First-principles data

## Mg₂Cd₂Zn₂Se₅S in C2
GGA-PBEsol results
average volume per atom: 24.8 Å³ per atom

## Zr₃MoC₂N₂ in P-6m2
r²SCAN-L results
average volume per atom: 11.8 Å³ per atom

## LiCdInSe₃ in Cm, +1.2% biaxial strain parallel to (001)
r²SCAN results
average volume per atom: 27.4 Å³ per atom

## K3Sc3TeSe5 in Cm
GGA-PBEsol results
average volume per atom: 26.3 Å³ per atom

## KNa2POS3 in Cm, at 0.5 GPa
HSE results
average volume per atom: 21.9 Å³ per atom

## 3R-WSe₂
r²SCAN+rVV10 results
average volume per atom: 20.8 Å³ per atom
measured: WSe2 (P63/mmc): volume = 20.15 Å³/atom (diffraction)

## Zr2As in I4/mmm, -1% uniaxial strain along [001]
PET-OMAD-S (machine-learned potential) results
average volume per atom: 19.1 Å³ per atom

## Fr2Li2ZnCuPo4 in C222
mBEEF results
average volume per atom: 34.1 Å³ per atom